Computed values

the bismuth cobalt sulfide BiCoS3 (P4mm) (uniaxial [001] strain of -2%) was studied in LDA, where its atomic volume equals 18.8 Å³ per atom. Within PET-MAD-S 1.6+D3(BJ) (machine-learned potential), marcasite FeS2 (uniaxial [001] strain of -0.8%) is found to have an atomic volume of 13.2 Å³ per atom. Experiment gives unstrained FeS2 (Pnnm) a volume of 13.61 Å³/atom (diffraction). the Ti-Pd-Zn compound TiPdZn2 (P4/mmm) ((100)-plane biaxial strain: +0.8%) was studied in GGA-PBEsol, where its atomic volume equals 14.4 Å³ per atom. Within GGA-PBEsol, the Ir-Cu compound IrCu (Cmmm) is found to have an atomic volume of 13.2 Å³ per atom. Within GGA-PBEsol, the magnesium mercury selenide MgHg4Se5 (I-4m2) is found to have an atomic volume of 28.4 Å³ per atom. Within GGA-PBE, the ruthenium niobium vanadium nitride Ru2NbVN4 (Cm) ((001)-plane biaxial strain: +1.2%) is found to have an atomic volume of 10.2 Å³ per atom. cubic BaMoO3 ((110)-plane biaxial strain: +2%) was studied in GGA-PBEsol, where its atomic volume equals 13.3 Å³ per atom. Within SCAN, buetschliite (K2CaC2O6) is found to have an atomic volume of 13.6 Å³ per atom. Experiment gives K2CaC2O6 (R-3m) a volume of 13.80 Å³/atom (diffraction). the gallium indium oxide GaInO3 (C2/m) (under 8 GPa) was studied in PET-OMAD-S (machine-learned potential), where its atomic volume equals 11.0 Å³ per atom. Experimentally, GaInO3 (P63/mmc) at ambient pressure has a volume of 11.42 Å³/atom (diffraction). Zn3SeTe2 (I-4m2) (+2.4% uniaxial strain along [001]) was studied in SevenNet-l3i5 (machine-learned potential), where its atomic volume equals 27.7 Å³ per atom. Ge1 Li2 O6 Te1 (R3) was studied in LAK, where its atomic volume equals 9.5 Å³ per atom. HfTiO2S2 (Cmmm) (at 12 GPa) was studied in GGA-PBEsol, where its atomic volume equals 14.2 Å³ per atom. the hafnium titanium tantalum silicide HfTiTa2Si8 (Pm) ((001)-plane biaxial strain: -1.2%) was studied in PET-OMAD-S (machine-learned potential), where its atomic volume equals 14.5 Å³ per atom. Within r²SCAN, the niobium titanium tungsten silicide NbTiWSi6 (P2) is found to have an atomic volume of 13.9 Å³ per atom. GeSiC2 (P-4m2) was studied in LDA, where its atomic volume equals 10.9 Å³ per atom. the yttrium scandium oxide YScO3 (R-3c) was studied in PET-OMat-S (machine-learned potential), where its atomic volume equals 12.8 Å³ per atom.